GGA-PBE predicts that Cu2InAlSe4 (P-3m1) has a calculated lowest direct band-gap energy E<sub>dir</sub> of 0.639 eV.
AM05 gives Zn<sub>6</sub>S<sub>3</sub>SeTe<sub>2</sub> (P3m1) a calculated lowest direct band-gap energy E<sub>dir</sub> of 0.185 eV.
HSE06@PBE predicts that w-BN (-2% biaxial strain in the (11-20) plane) has a calculated lowest direct band-gap energy E<sub>dir</sub> of 9.870 eV. When BN (hexagonal (layered), P63/mmc) is measured, the smallest direct gap is 6.42 eV (film, 300 K, photocurrent excitation spectroscopy).
HSE predicts that cubic perovskite BaSnO<sub>3</sub> has a calculated lowest direct band-gap energy E<sub>dir</sub> of 2.513 eV. In experiments on BaSnO3 (Pm-3m), the smallest direct gap is 3.1 eV (cubic perovskite, single crystal, optical transmission).
HSE gives BiSbS<sub>3</sub> (C2) (+1.2% biaxial strain in the (100) plane) a calculated lowest direct band-gap energy E<sub>dir</sub> of 2.224 eV.
HSE06@PBE predicts that Ba<sub>3</sub>SrTa<sub>2</sub>O<sub>9</sub> (P-3m1) has a calculated lowest direct band-gap energy E<sub>dir</sub> of 5.390 eV.
HSE06@PBE predicts that ordered Mg<sub>0.5</sub>Cd<sub>0.5</sub>S (P3m1) has a calculated lowest direct band-gap energy E<sub>dir</sub> of 2.846 eV.
HSE06@PBE gives Sn<sub>3</sub>CO<sub>8</sub> (P3m1) a calculated lowest direct band-gap energy E<sub>dir</sub> of 1.747 eV.
HSE06@PBE gives K2AgGaF6 (Fm-3m, no. 225) a calculated lowest direct band-gap energy E<sub>dir</sub> of 3.994 eV.
PBE+D3(BJ) predicts that ordered Bi<sub>2</sub>SbTe<sub>2.5</sub>Se<sub>0.5</sub> (P3m1) (remark: doubtful: the gap is so narrow that the bands may be crossed or inverted) has a calculated lowest direct band-gap energy E<sub>dir</sub> of 0.099 eV.
HSE06@PBE predicts that a 2D slab of WTe<sub>2</sub> (+0.8% uniaxial strain in its plane, at right angles to a shortest lattice vector) (remark: doubtful: the step to a band edge, which was taken from another method's bands, may not hold here) has a calculated lowest direct band-gap energy E<sub>dir</sub> of 1.746 eV.
optB86b-vdW gives ordered Sc<sub>0.6</sub>Ga<sub>0.4</sub>N (I4/mmm) a calculated lowest direct band-gap energy E<sub>dir</sub> of 0.233 eV.
HSEsol gives In3GaS6 (R3) a calculated lowest direct band-gap energy E<sub>dir</sub> of 1.456 eV.
HSE06+D3(BJ) gives a 2D slab of BiTeCl (+0.8% uniaxial strain along a shortest lattice vector) a calculated lowest direct band-gap energy E<sub>dir</sub> of 2.480 eV.
GW (G0W0 from LDA) gives wurtzite AlAs a calculated lowest direct band-gap energy E<sub>dir</sub> of 2.343 eV. As measured, AlAs (zincblende, F-43m) has a smallest direct gap of 3.02 eV (300 K).
GFN1-xTB (tight binding) predicts that karrooite (MgTi<sub>2</sub>O<sub>5</sub>) (Cmcm) (+3% biaxial strain in the (001) plane, other dimensions held) has a calculated lowest direct band-gap energy E<sub>dir</sub> of 1.740 eV. In the lab, unstrained MgTi2O5 (pseudobrookite, Cmcm) shows a band gap of 3.4 eV.